DFT results

HSE06 run on Al2MgTeSe3 [P1, No. 1] finished: calculated band gap Eg = 3.16 eV
r2SCAN run on Ta2NbAu [Cmmm] finished: atomic volume = 17.7 Å^3/atom
r2SCAN run on NbCa3As3O [Pnma, No. 62] finished: O 2p orbital occupancy per atom = 5.0, DOS-weighted average of E − E_VBM over occupied O 2p states = -4.75 eV
r2SCAN+rVV10 shifted to the HSE06 gap run on C2H6N10 [P-1, No. 2] finished: refractive index at 589 nm in a direction 31° from the b axis = 1.47, refractive index (589 nm, 13° from c) = 1.81, refractive index for 589 nm light polarised at an angle of 39° to the a-axis = 1.83
r2SCAN+rVV10 run on Y2MnFe intermetallic [R3m, No. 160] finished: magnetization = 0.067 T, DOS spin polarization at EF = -25 %
r2SCAN run on YNiCu2Ga [Imm2] finished: yttrium electric field gradient (Vzz) = 6.55 ×10²¹ V/m², quadrupole asymmetry parameter for yttrium = 0.01, nickel electric field gradient (Vzz) = -1.65 ×10²¹ V/m², quadrupole asymmetry parameter for nickel = 0.95, magnitude of the Ni quadrupole coupling constant = 6.45 MHz, highest ν_NQR(Ni) = 3.68 MHz
r2SCAN run on YRuZn intermetallic [Imma, No. 74] finished: Im ε_inter at ħω = 3 eV = 13, Im ε_inter at ħω = 5 eV = 5.9
r2SCAN run on Li4Na2CsB7O14 [P-1, No. 2] finished: effective electron mass along a direction 21° from [010] = 0.65 m_e, electron effective mass me* at 12° from a = 0.73 m_e, me* at 16° from [111] = 0.79 m_e
r2SCAN + SOC run on barium scandium chloride Ba2ScCl7 [P2_1, No. 4] finished: r2SCAN band gap with spin-orbit coupling = 3.94 eV
r2SCAN+rVV10 run on Y6PTe5 [C2/m] finished: dip position in the reflection spectrum = 480 nm, reflectivity at the dip wavelength = 18 %
r2SCAN run on Cr4Ru intermetallic [I4/m, No. 87] finished: ρλ figure of merit along the worst transport axis = 46.0 ×10⁻¹⁶ Ω m²
r2SCAN shifted to the HSE06 gap run on sodium lead ruthenium oxide Na2PbRu3O8 [R3m, No. 160] finished: n(0) = 2.92, optical permittivity ε_opt = 8.55, 589 nm refractive index = 2.72, Δn (long-wavelength limit) = 0.824, Δn at 589 nm = 0.459, absorption threshold for vertical transitions at α = 1 μm⁻¹ = 1.40 eV
r2SCAN+U run on PuRb2I4Br2 [C2/m, No. 12] finished: atomic volume = 43.1 Å^3/atom
r2SCAN run on NiAu5Zn4 intermetallic [P4/mmm, No. 123] finished: DOS at EF = 0.32 per eV per atom
r2SCAN run on bismuth tungsten oxide [Cmc2_1, No. 36] finished: ΔE_hull = 6 meV atom⁻¹, E_coh = 5.12 eV per atom, mass per unit volume = 9.43 g/cm3, DFT+SOC formation energy = -1.727 eV per atom [experiment: Bi2WO6 (Pca21): density 9.5 g/cm³, formation enthalpy -1441 kJ/mol (oxide-melt solution calorimetry)]
r2SCAN+rVV10 run on tantalum palladium telluride TaPdTe5 [Cmcm, No. 63] finished: plasma frequency ωp = 3.43 eV, root-mean-square Fermi velocity = 7.48 ×10⁵ m/s, resistivity–mean free path product (ρλ) = 33.1 ×10⁻¹⁶ Ω m², smallest intraband plasma frequency = 0.92 eV, maximum plasma frequency = 4.50 eV, ρλ product along the best axis = 21.2 ×10⁻¹⁶ Ω m²
r2SCAN run on palladium gold boride Pd4AuB [C2/c, No. 15] finished: colour parameter L* = 81, redness (a*) = 0.00, color parameter b* = 6, chroma C* = 6
r2SCAN run on lithium zirconium tin selenide Li2ZrSnSe4 [P2/m, No. 10], Mössbauer hyperfine parameters of 119Sn finished: Sn Mössbauer isomer shift with respect to CaSnO3 or SnO2 = 3.67 mm/s, ΔEQ(Sn) = -0.18 mm/s, tin electric field gradient (Vzz) = 2.21 ×10²¹ V/m², quadrupole asymmetry parameter for tin = 0.10
r2SCAN run on SrAg2Zn2 intermetallic [P4/nmm, No. 129] finished: E_f = -0.21 eV per atom
HSE06 run on hafnium tin nitride Hf3SnN2 [P6_3/mmc, No. 194] finished: calculated band gap including spin-orbit coupling = 0.00 eV
r2SCAN run on NbPt6In intermetallic [P4/mmm, No. 123] finished: K0 = 238 GPa
r2SCAN run on VPd4Al intermetallic [P4/mmm, No. 123] finished: net magnetization = 0.00 μ_B/atom
r2SCAN+rVV10 run on lanthanum bismuth antimonide La6BiSb5 [C2/m, No. 12] finished: orbital-resolved DOS at EF for La 5d (eV⁻¹ per La atom) = 0.062, orbital-resolved DOS at EF for La 4f (eV⁻¹ per La atom) = 0.017, orbital-resolved DOS at EF for Bi 6s (eV⁻¹ per Bi atom) = 0.00, orbital-resolved DOS at EF for Bi 6p (eV⁻¹ per Bi atom) = 0.070, orbital-resolved DOS at EF for Sb 5s (eV⁻¹ per Sb atom) = 0.00, orbital-resolved DOS at EF for Sb 5p (eV⁻¹ per Sb atom) = 0.057
r2SCAN+rVV10 run on Pb3Bi2Te6 [R-3m] finished: minimum bismuth–tellurium bond distance d_min = 3.07 Å, minimum lead–tellurium bond distance d_min = 3.22 Å